Computed values

V$_2$HfH$_4$ [I4$_1$/a, tetragonal]
functional: r²SCAN
bulk modulus B$_0$: 181 GPa

V$_2$LuO$_6$ [C2/m, monoclinic]
functional: HSE06
V/N: 11.9 Å3/atom

platinum manganese [P4/mmm, tetragonal], (102) surface
functional: r²SCAN
work function Φ: 4.11 eV

schiavinatoite (NbBO$_4$)
functional: G0W0 from r2SCAN, before the exciton
calculated G0W0 band gap without excitonic effects: 4.35 eV

CdCu$_2$SiTe$_2$S$_2$ [Fmm2, orthorhombic]
functional: r2SCAN+rVV10
V/N: 23.0 Å3/atom

magnesium tetraphosphide [P2$_1$/c, monoclinic]
functional: r²SCAN
V/N: 19.7 Å3/atom
experiment: volume = 19.46 Å³/atom (diffraction)

MgCN2 [I-42d]
functional: DD-r2SCANH
energy by which the lowest direct gap exceeds the band gap with the DD-r2SCANH functional: 0.30 eV

K2NiF4-type dicalcium germanate
functional: AFQMC on cohesion (with the RPA's size correction)
AFQMC cohesive energy: 5.372 eV per atom
correlation share of E$_{coh}$: 36 %

Co$_3$Mn$_2$Si [P6$_3$/mmc, hexagonal]
functional: r²SCAN
crystallographic density D$_x$: 7.16 g/cm³
energy relative to competing phases: 120 meV per atom
cohesive energy per atom: 4.49 eV per atom
Fermi-level density of states: 0.56 per eV per atom

ZrHfPb$_2$O$_6$ [Cm, monoclinic]
functional: derived from r2SCAN and from the RPA on formation and cohesion (on r2SCAN's orbitals)
unsigned error in the DFT E$_{form}$ relative to RPA: 0.009 eV per atom

FeTlF$_6$ [R$\bar{3}$, rhombohedral], (11$\bar{2}$0) surface
functional: r2SCAN+U
surface formation energy: 0.63 J m⁻²

LaTl$_2$Br$_5$ [Pnma, orthorhombic]
functional: derived from G0W0 from HSE06
E$_g$(G0W0) − E$_g$(HSE06): 1.31 eV

Ni$_5$Li$_3$O$_{10}$ [P1, triclinic]
functional: r2SCAN+U
max. atomic moment: 1.65 μB
spontaneous magnetization: 0.00 T
FM stabilisation energy against the most favourable competing order: -2.5 meV per magnetic atom

GaCo$_5$Mn$_6$ [Cmmm, orthorhombic]
functional: r2SCAN+DMFT at 600 K with a fixed double counting, paramagnetic
DMFT bandgap E$_g$ in the PM phase: 0.0 eV
largest equal-time local moment ⟨m_z²⟩^(1/2) from dynamical mean-field theory (DMFT): 3.49 μB
largest screened local moment along one axis from paramagnetic DMFT: 3.26 μB

TiB [Pnma], (211) surface
functional: r²SCAN
work function Φ: 3.80 eV

ditantalum pentoxide [C2, monoclinic]
functional: an optimally tuned hybrid with spin-orbit coupling
calculated energy gap: 4.20 eV
experiment: Ta2O5 (phase not stated): band gap = 3.9 eV